Calculated properties

- Ti$_2$Te$_2$P in R$\bar{3}$m, two-dimensional (2D) nanosheet, 1 layer: rev-vdW-DF2 calculated band gap 0.00 eV [measured: bulk Ti2Te2P (rhombohedral tetradymite type, R-3m): band gap = 0 eV (metallic, no gap)]
- Pt$_3$TaS$_8$, two-dimensional (2D) nanosheet: DFT-PBE calculated band gap 0.00 eV
- Si5C3Ge2 in C2, (100) surface, 15.3 Å film: HSE06@PBE calculated band gap 0.87 eV
- Pb$_2$SnSr in P4/mmm: WC calculated band gap 0.00 eV
- matlockite-type BaFI in P4/nmm: HSE06@PBE calculated band gap 4.82 eV
- MoSeTe in P6$_3$mc, two-dimensional (2D) nanosheet, 1 layer: PBE0 calculated band gap 2.39 eV
- Cu$_4$Ni, thin film exposing the (001) face, about 11 Å thick ({311} on the underlying cubic axes), with Fe for the outermost Cu: BLYP calculated band gap 0.00 eV
- alpha-NaFeO2-type SrHfN2 in R-3m, (11-20) surface, 4.9 Å film: GLLB-SC calculated band gap 1.59 eV
- AlZnScO$_4$ in R3m: HSEsol calculated band gap 5.00 eV
- Mn2Fe3 in C2/m, (100) surface, 6.9 Å film: revPBE (remark: doubtful) calculated band gap 0.00 eV
- tetragonal tungsten(VI) oxide in P4/ncc, (100) face, 10.5 Å film: hybrid DFT (HSE06) calculated band gap 2.77 eV [measured: bulk WO3 (monoclinic, P21/c): band gap = 2.8 eV]
- ZnMgO$_2$ in R3m, (11$\bar{2}$0) face, 8.2 Å film: DFT-PBE calculated band gap 1.81 eV [measured: Mg0.5Zn0.5O (alloy): band gap = 4.5 eV (film)]
- alpha-rhodium(III) oxide: HSE06@PBE calculated band gap 2.15 eV [measured: band gap = 1.4 eV (I)]
- Al$_2$GaP$_3$ in Imm2: WC calculated band gap 1.47 eV
- HfZrO4 in I41/a, (110) surface, 3.6 Å film: HSE06@PBE calculated band gap 5.53 eV
- Ge$_3$H, two-dimensional (2D) nanosheet: hybrid DFT (HSE06) calculated band gap 0.76 eV
- tantalum nitride, thin film exposing the (11$\bar{2}$0) face, about 10 Å thick, with Mo for the outermost Ta: DFT-PBEsol calculated band gap 0.00 eV
- Al$_4$AsP$_3$ in P$\bar{4}$3m: GW (G0W0 from PBE) calculated band gap 1.93 eV
- Hf$_3$GeO$_8$ in C2/m: PBE0 calculated band gap 4.62 eV
- InScO$_3$ in R$\bar{3}$, (0001) face, 19.1 Å film: HSEsol calculated band gap 4.46 eV
- In$_2$Cu$_3$ScO$_6$ in C2/m, (010) face, 14.8 Å film: DFT-PBEsol calculated band gap 0.69 eV
- sodium aluminate in Pna2$_1$: HSE06@PBE calculated band gap 5.42 eV
- orthorhombic SZO in Pnma: HSE06@PBE calculated band gap 5.65 eV
- zinc blende cadmium telluride in F$\bar{4}$3m: DFT-PBE calculated band gap 0.58 eV [measured: band gap = 1.47 eV (direct)]
- silver(I) oxide, thin film exposing the (111) face, about 8 Å thick: DFT (LDA) calculated band gap 0.63 eV
- PdAgLi$_2$ in Fm$\bar{3}$m, (110) face, 6.3 Å film: DFT-PBE calculated band gap 0.00 eV
- GaInS$_2$ in R3m, two-dimensional (2D) nanosheet, 2 layers: PBE0@PBE calculated band gap 2.88 eV
- BaMgC2O6 in R-3m, (11-20) surface, 5.0 Å film: HSE06@PBE calculated band gap 5.76 eV
- dhcp Al in P63/mmc, (0001) surface, 6.9 Å film: DFT (r2SCAN) calculated band gap 0.00 eV [measured: bulk Al (Fm-3m): band gap = 0 eV (a metal, no gap)]
- VLiF$_4$ in I4$_1$/a: DFT-PBEsol calculated band gap 1.05 eV
- BP in R-3m, (11-20) surface, 6.4 Å film: r2SCAN+D3(BJ)-ATM calculated band gap 0.59 eV [measured: bulk BP (adamantine, F-43m): band gap = 2.0 eV (300 K)]
- PbSn in R-3m, (11-20) surface, 5.1 Å film: DFT-PBEsol calculated band gap 0.00 eV